| compound | symmetry | case | functional | remark | result | experiment |
|---|---|---|---|---|---|---|
| MoIr2Al | P4/mmm | - | LDA | - | calculated E_gap 0.00 eV | - |
| LaNiAu2(001) surface | Cmcm | 7.5 Å film | PBEsol | - | calculated E_gap 0.00 eV | - |
| ScPb2BiO6(010) surface | P21/c | 8.8 Å film | HSE06 | - | mean NN distance 2.095 Å; separation of the film's two opposite outermost atomic planes 8.729 Å; smallest interatomic separation 1.957 Å | - |
| SrScPd2Al | I-4m2 | (100) surface, 6.4 Å film | PBEsol | - | workfunction 3.55 eV | - |
| InGaS3 | P61 | - | PBEsol+D3(BJ) | - | calculated largest energy gap near the Fermi level 2.087 eV; calculated HOMO-LUMO gap 2.087 eV | band gap = 2.73 eV (imaging spectroscopic ellipsometry) |
| Cu4MnTe4(001) surface | I-42m | 17.7 Å film | BEEF-vdW | - | total magnetic moment per atom 0.35 μB/atom | - |
| Ag8InGa2 | Cm | - | MACE-MPA-0 (machine-learned potential) | - | bulk modulus K 72 GPa | - |
| ordered Zr2.5Ti1.5PdAu | Imm2 | - | PBEsol | - | volume per atom 18.6 Å³ per atom | - |
| Au5Cu(10-10) surface | P-62m | 17.0 Å film | optB88-vdW | - | calculated E_gap 0.00 eV | - |
| Co6Ni3Cu | Amm2 | - | r2SCAN+rVV10 | - | N(E) within ~0.4 eV of EF 0.767 states/eV per atom; DOS spin polarization near EF -63.94 %; maximum spin magnetic moment on a single atom 1.990 Bohr magnetons | - |
| Ir3RhP8 | P1 | - | HSE06 | - | median photon energy hν for optical transitions 5.156 eV; formation energy referenced to the P21/c phases of RhP2 and IrP2 -0.514 meV atom⁻¹ | - |
| Ta2Nb4CN5 | P-6m2 | neutral vacancy on the C sublattice (V(C)), 48-atom cell | PBEsol | - | N(E) within ~0.4 eV of EF 0.243 states/eV per atom | - |
| Mg2AuGaSe4 | I-42m | (100) surface, 5.9 Å film | r2SCAN | - | valence band maximum below the vacuum level 6.15 eV | - |
| scheelite lutetium orthovanadate | - | substitutional Cu on the vanadium site (Cu(V)), 1 in 4 | r2SCAN | - | total spin moment per cell 2 Bohr magnetons; maximum spin magnetic moment on a single atom 0.607 Bohr magnetons | - |
| AgAs2(100) surface | P21/c | 11.7 Å film | HSE06 | - | valence band maximum below the vacuum level 4.57 eV | - |
| ScPtSn | - | (10-10) film, about 8 Å thick, with Pd for the outermost Pt | HSE06 | - | calculated E_gap 0.00 eV | - |
| UWC2(001) surface | Pnma | 11.0 Å film | HSE06 | - | N(E) within ~0.2 eV of EF 0.392 states/eV per atom | - |
| Hf2Zr2NbS10 | P3m1 | - | r2SCAN+D3(BJ) | - | N(E) within ~0.4 eV of EF 0.202 states/eV per atom | - |
| NiCu5Al6(010) surface | Cmmm | 6.2 Å film | PBEsol | - | surface formation energy 1.09 J m-2 | - |
| Ga4NP2As | Pmm2 | substitutional S on the As site (S(As)), 1 in 4 | HSE06 | - | calculated largest energy gap near the Fermi level 0.907 eV; calculated HOMO-LUMO gap 0.000 eV | - |
| CsRbAuP | Amm2 | - | LDA | - | calculated largest energy gap near the Fermi level 0.553 eV; calculated HOMO-LUMO gap 0.553 eV | - |
| CuSn2(110) surface | Fm-3m | 11.3 Å film | BEEF-vdW | doubtful | N(E) within ~0.2 eV of EF 0.519 states/eV per atom | - |
| Li3SbNi2O6 | C2/m | neutral Li interstitial, 36-atom cell | HSE06 | doubtful | calculated largest energy gap near the Fermi level 0.951 eV | - |
| Pt2Cu(001) surface | Cmcm | 9.7 Å film | TM | doubtful: it includes the strain energy of another functional's geometry | surface formation energy 2.45 J m-2 | - |
| Bi4S5Se | C2/m | - | HSE06 | - | calculated min. direct gap 1.169 eV | - |
| SrAu2SiSe4 | I222 | (010) surface, 19.3 Å film | PBEsol | - | surface formation energy 0.34 J m-2 | - |
| TiV2WN2 | Imm2 | - | HSE06 | doubtful: it includes the strain energy of another functional's geometry | enthalpy of formation -0.84 eV/atom | - |
| Au3GeSb | P-1 | (100) surface, 8.5 Å film | PBEsol | - | surface formation energy 0.56 J m-2 | - |
| Ca2Ni2GaC(100) surface | Immm | 6.0 Å film | r2SCAN+rVV10 | doubtful | N(E) within ~0.2 eV of EF 0.475 states/eV per atom | - |
| MgY2Sn9 | P4/mmm | - | HSE06 | - | N(E) within ~0.4 eV of EF 0.403 states/eV per atom | - |
| LaScAl2 | Fm-3m | neutral vacancy on the La sublattice (V(La)), 32-atom cell | r2SCAN | - | N(E) within ~0.4 eV of EF 0.602 states/eV per atom | - |
| K2Ag2ZrTe4 | C222 | - | PBEsol | - | Debye temperature from elastic constants 140.7 K | - |